DFT results

DFT (r2SCAN) gives Na3CeF7 (Cm) an atomic volume of 14.9 Å3/atom.
DFT-PBE predicts that TmCu4In (F-43m) has an atomic volume of 15.6 Å3/atom.
r2SCAN+U gives Sr2Mn2O5 (Fmm2) an atomic volume of 13.0 Å3/atom. Experimentally, Sr2Mn2O5 (Pbam) has a volume of 12.58 Å³/atom (diffraction).
DFT-PBEsol gives NaIn2PS2 (I-4m2) (compare: mixture) a volume calculated with the PBEsol functional of 26.25 Å3/atom and a PBEsol formation enthalpy ΔH_f at 0 K of -0.623 eV atom⁻¹.